Computed values

cubic Mg₄Rh₇As₆ (magnesium rhodium arsenide) (Im-3m), Mg-site Zn, 1 out of 8; DFT-r2SCAN; density of states within about 0.4 eV of the Fermi level: 0.337 states/eV per atom
double perovskite Ba₂CoWO₆; LDA+U; density of states within about 0.4 eV of the Fermi level: 0.312 states/eV per atom; spin polarisation near the Fermi level: -99.94 %; largest spin moment on one atom: 2.666 μB; vs experimental value: ordered moment = 2 μB (cubic double perovskite, rock-salt ordered, powder, for Co, 2 K, neutron diffraction)
L10 NbIr, Nb-site Rh, 25% Rh substitution; r2SCAN+SOC; density of states within about 0.4 eV of the Fermi level: 0.553 states/eV per atom
tetragonal WMo₄Rh₅ intermetallic (P4/mmm); DFT-PBEsol; density of states within about 0.4 eV of the Fermi level: 0.630 states/eV per atom
BaPt2As2 (I4/mmm), neutral As-on-Pt antisite (4-fold site), 30-atom cell; TASK; density of states within about 0.4 eV of the Fermi level: 0.315 states/eV per atom
tetragonal TaPt₁₂Al₃ intermetallic (P4/mmm), neutral B interstitial, 32-atom supercell; DFT-PBEsol; density of states within about 0.4 eV of the Fermi level: 0.329 states/eV per atom
La2SnGe2 (P4/mbm); DFT-PBEsol; density of states within about 0.4 eV of the Fermi level: 0.457 states/eV per atom
orthorhombic V₁₆ON (Cmmm); DFT-HSE06; density of states within about 0.4 eV of the Fermi level: 0.666 states/eV per atom; highest zone-centre vibration of the computed cell: 754.0 cm⁻¹
trigonal WTi₂C₂Si (P3m1), neutral Si vacancy (next to 3 Ti and 3 W), 48-atom supercell; DFT-HSE06; density of states within about 0.4 eV of the Fermi level: 0.313 states/eV per atom
BaMgAu (P-6m2), Sr substituting for Ba, 1 in 8; vdW-DF3-opt2; density of states within about 0.4 eV of the Fermi level: 0.747 states/eV per atom
Fe2Si (P-3m1); DFT-r2SCAN (remark: doubtful); density of states within about 0.4 eV of the Fermi level: 0.418 states/eV per atom; spin polarisation near the Fermi level: 34.81 %; largest spin moment on one atom: 2.801 μB
monoclinic AuInSn intermetallic (C2/m); HSEsol; density of states within about 0.4 eV of the Fermi level: 0.378 states/eV per atom
orthorhombic Pd₁₀CdGaAs₂ (palladium cadmium gallium arsenide) (Pmmm), Pd-site Ag (next to 2 As), 5% Ag substitution; DFT-r2SCAN (remark: doubtful: the average over energy may be far from the value at the Fermi level itself, and can even change the other way); density of states within about 0.4 eV of the Fermi level: 0.228 states/eV per atom
CuZnRhO4 (Imma); SCAN+rVV10; density of states within about 0.4 eV of the Fermi level: 0.584 states/eV per atom
cubic La₃CrO (lanthanum chromium oxide) (Pm-3m); DFT-HSE06; density of states within about 0.4 eV of the Fermi level: 0.777 states/eV per atom; spin polarisation near the Fermi level: 6.79 %; largest spin moment on one atom: 4.049 μB
monoclinic Nb₄WSe₁₀ (niobium tungsten selenide) (Cm), neutral Nb vacancy (site 4 of 4), 45-atom supercell; rVV10 (remark: doubtful: it relaxed to a cell whose proportions differ from the given one's by over 8%); density of states within about 0.4 eV of the Fermi level: 0.628 states/eV per atom